Simulation summary

Formula, Symmetry, System, measured, Method, Result
Mg-Pt-Zn compound Mg2Pt2Zn, I4/mmm, -, -, r²SCAN, formation energy -0.64 eV per atom
lutetium scandium boride (LuScB8), Pmc21, -, -, r²SCAN, magnetic moment 0.00 μB per atom
rubidium potassium manganese fluoride (RbK2Mn2F7), I4/mmm, -, -, r2SCAN+U, magnetic moment 0.00 μB per atom
CsSrCl3, Imma, -, -, r2SCAN+rVV10, formation energy -2.69 eV per atom
Gd-Mn-Bi compound Gd6MnBi2, P-62m, species: O2, -, r²SCAN, energy given off on taking up O2 12.04 eV per molecule; mass that the first step takes up as O2 5.9 %
PON, Ima2, -, -, r2SCAN+rVV10, volume 14.9 Å³ per atom
Li2Au4S3, I-42m, -, -, r²SCAN, volume 20.4 Å³ per atom
palladium indium arsenide (Pd5InAs), P4/mmm, -, -, r²SCAN, shear modulus 59 GPa; Young's modulus 158 GPa
YCd2, P-3m1, -, -, r²SCAN, density 7.24 g/cm³; energy above competing phases 53 meV/atom; cohesive energy 2.42 eV/atom; states at Fermi level 0.60 per eV per atom
sodium beryllium arsenide (NaBeAs), P4/nmm, -, NaBeAs (P63/mmc): volume 18.85 Å³/atom (diffraction), r2SCAN+rVV10, volume 17.0 Å³ per atom
nickel hafnium telluride (NiHf2Te4), Pm, -, -, "the learned potential PET-OMATPES, at its own relaxed structure and not DFT's", "volume in a learned potential, at its own relaxed structure 29.39 Å³ per atom; formation energy in a learned potential, at its own relaxed structures -0.891 eV per atom; energy above rivals in a learned potential, at its own relaxed structures -22 meV per atom"
MgNi(CO3)2, R-3, -, -, r²SCAN, volume 9.1 Å³ per atom
lithium tin sulfide (Li4SnS4), Fmm2, -, "Li4SnS4 (orthorhombic, Pnma): density 2.552 g/cm³ (X-ray density)", PBEsol, density 2.60 g/cm³
Ni3O2(OH)4, C2/m, -, -, r²SCAN, largest atomic moment 1.62 μB; magnetisation 0.00 T; lead of parallel spins over the best other order -7 meV per magnetic atom
cesium strontium bromide (CsSr2Br5), I4/mcm, -, -, HSE06, calculated least direct gap 5.79 eV
Rb2CrF5, Cmcm, -, -, r²SCAN, largest atomic moment 2.35 μB; magnetisation 0.00 T; lead of parallel spins over the best other order -11 meV per magnetic atom